Calculated properties

CdZn4Te5 (Imm2) by PET-OMAD-S (machine-learned potential) → GH 20.79 GPa, modulus of elasticity (Hill average) 54.26 GPa, νH 0.305, isotropic aggregate VP 3.586 km/s, polycrystalline transverse sound velocity 1.899 km/s, θD from elastic constants 205.3 K
Sc2SeS2 (Fdd2) by PET-MAD-S 1.6 (machine-learned potential) → GH 39.53 GPa, modulus of elasticity (Hill average) 95.51 GPa, frequency of the highest optical mode at Γ in the computed cell 347.8 cm^-1, enthalpy of mixing ΔH_mix from the Fddd end members Sc2S3 and Sc2Se3 7.785 meV/atom, νH 0.208, isotropic aggregate VP 5.555 km/s
AlWCN (P3m1) by PET-OMat-S (machine-learned potential) → GH 58.86 GPa, modulus of elasticity (Hill average) 161.4 GPa, elastic modulus C11 317.9 GPa, elastic modulus C12 179.0 GPa, elastic modulus C13 114.8 GPa, elastic modulus C33 424.4 GPa
Hf2SnPtS8 (C2/m) by DFT (PBEsol) → GH 26.54 GPa, modulus of elasticity (Hill average) 65.49 GPa, νH 0.234, isotropic aggregate VP 3.595 km/s, polycrystalline transverse sound velocity 2.119 km/s
LaZrZn6 (P-6m2) by MACE-MPA-0 (machine-learned potential) → GH 21.45 GPa, modulus of elasticity (Hill average) 58.22 GPa, elastic modulus C11 86.86 GPa, elastic modulus C12 61.91 GPa, elastic modulus C13 48.25 GPa, elastic modulus C33 123.8 GPa
CuC2NH2I (P-1) by PET-MAD-S 1.6+D3(BJ) (machine-learned potential) → GH 8.23 GPa, modulus of elasticity (Hill average) 21.58 GPa, frequency of the highest optical mode at Γ in the computed cell 3163 cm^-1, νH 0.311
Cu2HgIn2Se5 (Cm) by DFT (PBEsol) → GH 20.44 GPa, modulus of elasticity (Hill average) 55.07 GPa, frequency of the highest optical mode at Γ in the computed cell 219.5 cm^-1, νH 0.347, isotropic aggregate VP 3.716 km/s, polycrystalline transverse sound velocity 1.796 km/s
Co2RhNi3Sc6 (Immm) by SevenNet-l3i5 (machine-learned potential) → GH 34.64 GPa, modulus of elasticity (Hill average) 94.95 GPa, νH 0.370, isotropic aggregate VP 5.373 km/s, polycrystalline transverse sound velocity 2.437 km/s, θD from elastic constants 325.9 K
Ba2Zn2Al (Immm) by PET-MAD-S 1.6 (machine-learned potential) → GH 13.06 GPa, modulus of elasticity (Hill average) 33.79 GPa, νH 0.294, isotropic aggregate VP 3.060 km/s, polycrystalline transverse sound velocity 1.653 km/s, θD from elastic constants 176.7 K
Zr4Cu3PdAl4 (P2/m) by SevenNet-l3i5 (machine-learned potential) → GH 55.46 GPa, modulus of elasticity (Hill average) 144.5 GPa, frequency of the highest optical mode at Γ in the computed cell 418.5 cm^-1, enthalpy of mixing ΔH_mix from the Imma end members ZrCuAl and ZrPdAl -8.568 meV/atom, νH 0.302, isotropic aggregate VP 5.541 km/s
Ca2Mg2SiGe5 (Pm) by PET-OMAD-S (machine-learned potential) → GH 15.05 GPa, modulus of elasticity (Hill average) 40.79 GPa, frequency of the highest optical mode at Γ in the computed cell 353.2 cm^-1, enthalpy of mixing ΔH_mix from the Pmn21 end members CaMgSi3 and CaMgGe3 -18.18 meV/atom, νH 0.355, isotropic aggregate VP 4.279 km/s
BaPdZn3 (I4mm) by PET-OMAD-S (machine-learned potential) → GH 17.87 GPa, modulus of elasticity (Hill average) 48.41 GPa, elastic modulus C11 81.11 GPa, elastic modulus C12 30.76 GPa, elastic modulus C13 49.71 GPa, elastic modulus C33 80.58 GPa
SrCa2TeO6 (R-3) by MACE-MPA-0+D3(BJ) (machine-learned potential) → GH 56.17 GPa, modulus of elasticity (Hill average) 143.2 GPa, elastic modulus C11 200.3 GPa, elastic modulus C12 81.42 GPa, elastic modulus C13 55.60 GPa, elastic modulus C33 174.6 GPa
NiIn4Cu2 (I4/mmm) by SevenNet-0 (machine-learned potential) → GH 14.64 GPa, modulus of elasticity (Hill average) 41.61 GPa, elastic modulus C11 97.24 GPa, elastic modulus C12 81.46 GPa, elastic modulus C13 81.51 GPa, elastic modulus C33 106.6 GPa
Rh2NiInB (P4/mmm) by DFT (PBEsol) → GH 91.06 GPa, modulus of elasticity (Hill average) 238.7 GPa, elastic modulus C11 401.9 GPa, elastic modulus C12 128.4 GPa, elastic modulus C13 119.6 GPa, elastic modulus C33 356.2 GPa
CoIn4 (Pm-3m) by PET-OMat-S (machine-learned potential) → GH 21.20 GPa, modulus of elasticity (Hill average) 56.01 GPa, elastic modulus C11 128.6 GPa, elastic modulus C12 13.85 GPa, elastic modulus C44 9.24 GPa, νH 0.321
Mg3GaN (Pm-3m) by SevenNet-l3i5 (machine-learned potential) → GH 45.78 GPa, modulus of elasticity (Hill average) 117.2 GPa, elastic modulus C11 158.0 GPa, elastic modulus C12 53.94 GPa, elastic modulus C44 42.03 GPa, νH 0.280
YTlGeCl6 (P312) by SevenNet-l3i5 (machine-learned potential) → GH 2.41 GPa, modulus of elasticity (Hill average) 6.88 GPa, elastic modulus C11 26.80 GPa, elastic modulus C12 22.58 GPa, elastic modulus C13 11.39 GPa, elastic modulus C33 15.62 GPa
Y2HfP3 (I4/mmm) by MACE-MPA-0 (machine-learned potential) → GH 73.11 GPa, modulus of elasticity (Hill average) 178.6 GPa, elastic modulus C11 194.3 GPa, elastic modulus C12 90.88 GPa, elastic modulus C13 30.30 GPa, elastic modulus C33 269.7 GPa
Ba2GeO4 (Fddd) by DFT (PBEsol) → GH 17.20 GPa, modulus of elasticity (Hill average) 47.85 GPa, νH 0.391, isotropic aggregate VP 4.227 km/s, polycrystalline transverse sound velocity 1.788 km/s
BaIn2Se2Te2 (Cccm) by PET-MAD-S 1.6 (machine-learned potential) → GH 11.44 GPa, modulus of elasticity (Hill average) 29.45 GPa, frequency of the highest optical mode at Γ in the computed cell 222.0 cm^-1, νH 0.287, isotropic aggregate VP 2.717 km/s, polycrystalline transverse sound velocity 1.485 km/s
WCoCu (Imm2) by PET-OMat-S (machine-learned potential) → GH 85.90 GPa, modulus of elasticity (Hill average) 228.8 GPa, νH 0.332, isotropic aggregate VP 5.049 km/s, polycrystalline transverse sound velocity 2.534 km/s, θD from elastic constants 362.9 K
In2S2Se (R-3m) by PET-OMat-S+D3(BJ) (machine-learned potential) → GH 23.15 GPa, modulus of elasticity (Hill average) 58.17 GPa, elastic modulus C11 113.3 GPa, elastic modulus C12 38.16 GPa, elastic modulus C13 18.79 GPa, elastic modulus C33 38.22 GPa
Cs2RuZnC6N6 (Fm-3m) by MACE-MPA-0 (machine-learned potential) → GH 7.49 GPa, modulus of elasticity (Hill average) 21.55 GPa, elastic modulus C11 69.82 GPa, elastic modulus C12 53.70 GPa, elastic modulus C44 7.13 GPa, νH 0.439
MgCdZn2S4 (Amm2) by MACE-MPA-0 (machine-learned potential) → GH 23.69 GPa, modulus of elasticity (Hill average) 63.00 GPa, νH 0.330, isotropic aggregate VP 5.033 km/s, polycrystalline transverse sound velocity 2.538 km/s, θD from elastic constants 300.9 K
Co5Ga (Cmmm) by MACE-MPA-0 (machine-learned potential) → GH 79.21 GPa, modulus of elasticity (Hill average) 206.8 GPa, νH 0.305, isotropic aggregate VP 5.657 km/s, polycrystalline transverse sound velocity 2.994 km/s, θD from elastic constants 442.6 K
rock-salt BaO by DFT-LDA → GH 40.68 GPa, modulus of elasticity (Hill average) 105.5 GPa, elastic modulus C11 156.0 GPa, elastic modulus C12 51.37 GPa, elastic modulus C44 34.37 GPa, frequency of the highest optical mode at Γ in the computed cell 168.0 cm^-1 [observed: shear modulus = 36.7 GPa, C11 = 121 GPa (rocksalt), C12 = 50 GPa (experimental value quoted from Madelung's handbook), C44 = 34 GPa (single crystal, single-crystal ultrasonics)]
BaYCu2Ge2 (P-3m1) by PET-OMat-S (machine-learned potential) → GH 33.89 GPa, modulus of elasticity (Hill average) 85.91 GPa, elastic modulus C11 127.1 GPa, elastic modulus C12 26.90 GPa, elastic modulus C13 43.65 GPa, elastic modulus C33 78.91 GPa
Ca6SeS5 (P-62m) by PET-OMat-S+D3(BJ) (machine-learned potential) → GH 37.81 GPa, modulus of elasticity (Hill average) 93.07 GPa, elastic modulus C11 101.4 GPa, elastic modulus C12 40.00 GPa, elastic modulus C13 24.88 GPa, elastic modulus C33 137.2 GPa
Zn3CdSSe2Te (Pm) by Stillinger-Weber (force field) → GH 33.41 GPa, modulus of elasticity (Hill average) 86.82 GPa, frequency of the highest optical mode at Γ in the computed cell 408.8 cm^-1, enthalpy of mixing ΔH_mix from the Amm2 end members Cd4SSe2Te and Zn4SSe2Te 14.80 meV/atom, νH 0.299, isotropic aggregate VP 4.705 km/s
Eu4Pt (P2/m) by PET-OMat-S (machine-learned potential) → GH 8.77 GPa, modulus of elasticity (Hill average) 22.61 GPa, νH 0.289, isotropic aggregate VP 2.095 km/s, polycrystalline transverse sound velocity 1.141 km/s, θD from elastic constants 111.2 K
La2GeSi (Pmc21) by MACE-MPA-0 (machine-learned potential) → GH 37.59 GPa, modulus of elasticity (Hill average) 93.07 GPa, νH 0.238, isotropic aggregate VP 4.250 km/s, polycrystalline transverse sound velocity 2.493 km/s, θD from elastic constants 277.8 K